First-principles data

Within hybrid DFT (HSE06), MoO3 (molybdic anhydride) [I23, cubic] is found to have a theoretical energy band gap of 2.7 eV. Experiment gives MoO3 (orthorhombic alpha-MoO3, Pnma) a band gap of 3.2 eV. Within DFT (r2SCAN), KNaLa16Ge8Te9 [P3m1, trigonal] is found to have a theoretical density of 5.70 g/cm^3, a formation energy ΔEcp relative to the most competing phases of 31 meV atom⁻¹, a crystal binding energy relative to isolated atoms of 4.77 eV per atom and a DOS at the Fermi level of 0.08 per eV per atom. Within DFT (r2SCAN), Ag5BiF8 [I-4m2, tetragonal] is found to have an elastic shear modulus of 9 GPa and a Young's modulus of 26 GPa. Within hybrid DFT (HSE06), Cd21Se22S [P-1] is found to have a theoretical density of 6.62 g/cm^3 and a formation energy ΔEcp relative to the most competing phases of 181 meV atom⁻¹.